First-principles data

| Compound | Space group | Case | Method | Remark | Result | experimental value |
|---|---|---|---|---|---|---|
| AlBSb2 | P-3m1 | - | DFT (LDA) | - | formation energy per atom 0.4 eV/atom | - |
| Sn2Ge5Pb | P3m1 | - | DFT (LDA) | - | formation energy per atom 0.1 eV/atom | - |
| cubic double perovskite strontium magnesium tungstate | - | +1.2% biaxial strain in the (001) plane | HSE06@PBE | - | calculated direct band gap 4.658 eV | unstrained Sr2MgWO6 (I4/m): optical gap = 3.6 eV (onset of absorption, approximate) |
| ZrSiO4 | Cmmm | at 6 GPa | rigid-ion Morse (force field) | - | wavenumber of the lowest-lying optical phonon at the Brillouin zone centre (negative if imaginary) -248.6 1/cm | - |
| ScInBi2O6 | R3 | - | DFT-PBE | - | CBM effective mass 0.78 m₀ | - |
| GaMn2B2 | Cmmm | - | DFT (LDA) | - | magnetic moment 0.0 μ_B/atom | - |
| Al2NiTi | I4/mmm | - | MACE-MPA-0 (machine-learned potential) | - | volume 14 Å³ per atom | - |
| Hg4Mg4S5Se3 | R3m | - | PET-OMat-S (machine-learned potential) | - | modulus of rigidity (Hill average) 16.18 GPa; Young's modulus E in the Hill approximation 43.62 GPa; c11 71.29 GPa; c12 40.19 GPa; c13 33.00 GPa; c33 76.15 GPa | - |
| ScB3N4 | P3m1 | - | PET-MAD-S 1.6 (machine-learned potential) | - | volume 8 Å³ per atom | - |
| SbTe4 | P4/mcc | +2.4% biaxial strain in the (001) plane | DFT-PBEsol | - | lattice parameter a 6.492 angstrom; lattice constant c 7.479 angstrom; crystallographic density Dx 6.661 g/cm³; average nearest-neighbor distance 2.930 angstrom; minimum first-shell coordination distance d_min of Sb 3.223 angstrom; maximum first-shell bond length around antimony 3.223 angstrom | - |
| barium iron tantalate | P4/mmm | - | DFT-PBEsol | not the ground state | volume 13 Å³ per atom | - |
| fluorite calcium fluoride | - | +1% biaxial strain in the (111) plane | PET-MAD-S 1.6 (machine-learned potential) | - | total energy per atom referenced to zero strain 0.912 meV/atom; avg. in-plane stress (+ = tension) 1.106 GPa | - |
| diplatinum silicide | P63/mmc | at 6 GPa | DFT-PBE | - | average DOS within approximately ±0.2 eV of the Fermi level 0.420 states/eV per atom | - |
| NiPtFe2 | P3m1 | - | DFT-PBEsol | doubtful | magnetic moment 1.6 μ_B/atom | - |
| LaCuPCl | R3m | - | revPBE | - | formation energy per atom -0.9 eV/atom | - |
| NbZrCN | P4/mmm | -1% uniaxial strain along [001] | CHGNet 0.3.0 (machine-learned potential) | - | wavenumber of the lowest-lying optical phonon at the Brillouin zone centre (negative if imaginary) 92.55 1/cm | - |
| SiGeO4 | P-421m | - | DFT-HSE06 | - | calculated direct band gap 4.605 eV | - |
| hexagonal iron germanide | - | +3.6% shear strain between [0001] and [1-100] | DFT-PBE | - | average DOS within approximately ±0.2 eV of the Fermi level 0.705 states/eV per atom; spin polarization around the Fermi energy -41.95 %; maximum local spin moment 1.537 μ_B | unstrained FeGe (P6/mmm): ordered moment = 1.6 μB (single crystal, for Fe, 4.2 K, single-crystal neutron diffraction) |
| W2Te3S | - | two-dimensional (2D) nanosheet | DFT-PBEsol | - | lattice parameter a 3.399 angstrom; unit cell dimension b 5.868 angstrom; average nearest-neighbor distance 2.552 angstrom; geometric thickness (center to center of the outermost atoms) 3.754 angstrom; minimum first-shell coordination distance d_min of W 2.393 angstrom; maximum first-shell bond length around tungsten 2.723 angstrom | - |
| WReS2Te2 | P-6m2 | - | rev-vdW-DF2 | - | average DOS within approximately ±0.2 eV of the Fermi level 0.434 states/eV per atom | - |
| orthorhombic nickel germanide | Pnma | - | DFT-PBE | - | average DOS within approximately ±0.2 eV of the Fermi level 0.289 states/eV per atom | - |
| NaHZr2O5 | Cm | - | r2SCAN+D3(BJ) | doubtful | harmonic average of the effective mass of holes over crystal directions 1.608 m₀ | - |
| Pt5B4 | P63/mmc | - | PET-OMat-S (machine-learned potential) | - | bulk modulus K 234 GPa | - |
| Li2Sc | I4/mmm | - | DFT-PBEsol | - | average DOS within approximately ±0.2 eV of the Fermi level 0.942 states/eV per atom; ⟨vF⟩ 2.615 10⁵ m/s | - |